First-principles data

At the DFT-r2SCAN level, KNaCdSnS4 (I-4, tetragonal) shows a hole effective mass mh* harmonically averaged over directions of 0.951 m₀.
According to AM05+U, K2FeO6I (Fm-3m) (remark: not the ground state) has a maximum local spin moment of 4.224 μB.
At the DFT-PBEsol level, a neutral Al-on-In antisite (site 2 of 2) in In2Al3BAs6 (Cm) (36-atom cell, from the pure elements) shows a formation energy E_f of -0.63 eV.
According to DFT-r2SCAN, the RhCoZnAl (110) surface (F-43m, cubic) (slab thickness = 6.2 Å) has a ⟨dNN⟩ of 2.491 angstrom, a height difference between the highest and lowest nuclei in the film of 4.426 angstrom and a minimum nearest-neighbour distance of 2.464 angstrom.
When SrTiO3 (Pm-3m) is measured, the band gap is 3.3 eV (cubic perovskite, indirect, approximate). According to DFT-HSE06, cubic perovskite SrTiO3 has a calculated largest eigenvalue gap in the neighborhood of the Fermi level of 3.361 eV and a calculated energy separation between the highest filled and lowest empty states of 3.361 eV.
According to PET-OMat-S (machine-learned potential), HfTaNb4N6 (P-6m2) has an isotropic shear modulus μ (Hill approximation) of 165.1 GPa, a Hill-averaged Young's modulus of 421.9 GPa, an elastic modulus C11 of 538.3 GPa, an elastic modulus C12 of 216.1 GPa, an elastic modulus C13 of 190.2 GPa and an elastic modulus C33 of 579.4 GPa.
At the DFT-HSE06 level, the neutral Ti vacancy (site 2 of 2) in Ti4InN2S (P-6m2, hexagonal) (32-atom host supercell, chemical potentials taken from the elemental phases) (remark: doubtful: it includes the strain energy of another functional's geometry) shows a formation energy E_f of 2.83 eV.
At the DFT-r2SCAN level, FeCo3Ni2 (P-1, triclinic) shows a formation energy per atom of -0.04 eV/atom.
According to DFT-PBEsol, rhombohedral LaGaO3 (R-3c) (remark: doubtful) has a hole effective mass mh* harmonically averaged over directions of 1.280 m₀.
In the lab, bulk Sr2CuGaO3S (P4/nmm) shows a band gap of 2.43 eV (powder, diffuse reflectance). According to HSE12, the (100) surface of Sr2CuGaO3S (P4/nmm) (5.8 Å film) has a calculated band-gap energy of 1.07 eV.
At the DFT-r2SCAN level, HfPd2Cu (Pmmn, orthorhombic) shows a cell length a of 4.566 angstrom, a b-axis lattice constant of 5.555 angstrom, a c of 4.824 angstrom, a density of 12.35 g/cm^3, a ⟨dNN⟩ of 2.718 angstrom and a minimum nearest-neighbour distance of 2.714 angstrom.
At the DD-PBE0 level, vanadium-site Sn in CsVCl6 (F-43m, cubic) (on 1 of 4 sublattice sites) (remark: doubtful) shows a total spin moment per cell of 1 μB.